Computed values

According to DFT-PBEsol, tetragonal YScN2 (P4/mmm, no. 123) (remark: without LO-TO splitting) has a highest phonon wavenumber at q = 0 (without LO–TO splitting) of 527 cm^-1.

At the PET-OMat-S (machine-learned potential) level, rhombohedral VMoC2 (R-3m, no. 166) shows a lowest ω_opt(Γ) (< 0 if imaginary) of -61.35 cm^-1.

According to PBE+D3(BJ), orthorhombic AuCuO4 (Amm2, no. 38) has a density of states within about 0.2 eV of the Fermi energy of 0.636 states/eV per atom.

According to DFT-r2SCAN, GeSiN2O (Cm) (-1.5% biaxial strain in the (001) plane) has a lowest ω_opt(Γ) (< 0 if imaginary) of 218.8 cm^-1.

According to DFT-PBEsol, monoclinic YScNb2O8 (P2, no. 3) (-0.75% biaxial strain in the (001) plane) has a longest Y–X distance (X = first-shell neighbor) of 2.459 Å and a perpendicular strain ε⊥ along the (001) normal of 0.434 %.

According to LDA (VWN), orthorhombic TiTaSiGe (Pmmm, no. 47) (-2% biaxial strain in the (010) plane) has a computed band gap of 0.00 eV.

According to rev-vdW-DF2, Al3B5As8 (Pm) (at 6 GPa) has a longest B–X distance (X = first-shell neighbor) of 2.142 Å and a volume change of -8.097 %.

At the MEAM (force field) level, L12 PtNi3 (Pm-3m, no. 221) (at 8 GPa) (remark: without LO-TO splitting) shows a highest phonon wavenumber at q = 0 (without LO–TO splitting) of 299 cm^-1.

At the DFT-PBE level, β-NaS (at 2 GPa) (remark: doubtful) shows a hole effective mass (harmonic mean over directions) of 0.930 m_e.

At the DFT-PBEsol level, orthorhombic PtAgCuAl (Pmmm, no. 47) (+0.8% uniaxial strain along [010]) shows a V/N of 14.2 Å³/atom.

At the LDA (VWN) level, tetragonal ZrTaC2 (P4/mmm, no. 123) shows a density of states within about 0.2 eV of the Fermi energy of 0.291 states/eV per atom and a mean Fermi velocity ⟨vF⟩ of 7.371 10⁵ m/s.

According to PET-MAD-S 1.6 (machine-learned potential), tetragonal SrMgF4 (P4/mmm, no. 123) has a V/N of 13.0 Å³/atom. Measurements on SrMgF4 (P21) find a volume of 13.31 Å³/atom (298 K, diffraction).

According to DFT-PBE, CoAg3Cu2Sn6 (P-3m1) has a V/N of 21.6 Å³/atom.

According to DFT-PBE, gamma-Li3AsO4 (+1.5% biaxial strain in the (001) plane, other dimensions held) has a computed band gap of 4.06 eV.

According to r2SCAN+rVV10, cubic PbAl2SnO6 (Fm-3m, no. 225) has a density of states within about 0.2 eV of the Fermi energy of 0.400 states/eV per atom.

At the DFT-PBEsol level, wurtzite AlAs (P63mc, no. 186) shows an E_form of -0.43 eV per atom. Experiment gives AlAs (F-43m) a formation enthalpy of -0.61 eV/atom (298 K, thermochemical tables).

At the HSEsol level, CdSn4S2Te3 (I4mm) (on the lattice of PbSn4S2Te3) shows a computed band gap of 0.00 eV.

According to PET-OMat-S (machine-learned potential), tetragonal Hf2WCrN2 (P4mm, no. 99) has a second-order elastic constant C44 of 114.4 GPa, a Poisson's ratio (Voigt–Reuss–Hill average) of 0.273, a longitudinal sound velocity vl (polycrystalline) of 5.675 km/s, a transverse elastic wave velocity in the polycrystal of 3.170 km/s and a θD^el of 451.2 K.

According to DFT-PBEsol, HgZnS2 (P3m1) (-1.5% uniaxial strain along [11-20]) has a lowest ω_opt(Γ) (< 0 if imaginary) of 38.20 cm^-1.

At the DFT-PBEsol level, InGaAlP3 (Cm) shows a d_min(In–first shell) of 2.517 Å and a longest In–X distance (X = first-shell neighbor) of 2.545 Å.

According to DFT-PBE, hexagonal Ru5Ir (P-6m2, no. 187) (remark: doubtful: it includes the strain energy of another functional's geometry) has an E_form of 0.00 eV per atom.

According to rVV10, hexagonal MoTe2 (remark: without LO-TO splitting) has a highest phonon wavenumber at q = 0 (without LO–TO splitting) of 273 cm^-1. When MoTe2 (P63/mmc) is measured, the highest zone-centre phonon is 290 cm⁻¹ (micro-Raman).

According to PET-OMat-S (machine-learned potential), rhombohedral ScNiO3 (R3, no. 146) has a second-order elastic constant C11 of 185.8 GPa, a second-order elastic constant C12 of 171.4 GPa, a second-order elastic constant C13 of 91.62 GPa, a second-order elastic constant C33 of 215.8 GPa and a second-order elastic constant C44 of -40.91 GPa.

At the DFT-PBE level, monoclinic Au2AsPO8 (C2, no. 5) shows an a-axis lattice constant of 7.879 Å, a cell length b of 6.258 Å, a cell length c of 7.830 Å, a mass density of 5.457 g cm⁻³, an average distance from each atom to its closest neighbor of 1.706 Å and an angle β between the conventional lattice vectors a and c of 98.22 degrees.

At the PET-OMat-S (machine-learned potential) level, tetragonal NaLaSbI (P4/mmm, no. 123) shows an E_form of -1.16 eV per atom.

According to rev-vdW-DF2, monoclinic NiPS3 (C2/m, no. 12) has a maximum local spin moment of 1.037 μ_B. Experimentally, it has an ordered moment of 1.05 μB (monoclinic layered honeycomb, for Ni, quoted from earlier experiment).

At the SevenNet-0+D3(BJ) (machine-learned potential) level, KLaTi2O6 (Amm2) shows a lowest ω_opt(Γ) (< 0 if imaginary) of 53.26 cm^-1.

According to DFT (LDA), TlScF4 (P4/mmm) (+3% uniaxial strain along [001], other dimensions held) has a computed band gap of 4.18 eV.

According to GFN1-xTB (tight binding), trigonal Sn5Ge3Si4 (P3m1, no. 156) (-1.5% uniaxial strain along [1-100]) has a strain-induced change in total energy of 1.208 meV/atom and a σ_uniaxial (tensile > 0) of -0.826 GPa.

At the DFT-PBEsol level, an ultrathin sheet of InS (-0.75% uniaxial strain in its plane, at right angles to a shortest lattice vector) shows a computed Eg^dir of 1.730 eV.

At the DFT-PBE level, orthorhombic NbMnP (Pnma, no. 62) shows a density of states within about 0.4 eV of the Fermi energy of 0.814 states/eV per atom, a near-EF spin polarization of -40.20 % and a maximum local spin moment of 1.098 μ_B. Experimentally, it has an ordered moment of 1.2 μB (for Mn).

At the GFN1-xTB (tight binding) level, InAs shows a B0 of 52 GPa. In the lab, it shows a bulk modulus of 57.9 GPa (zincblende).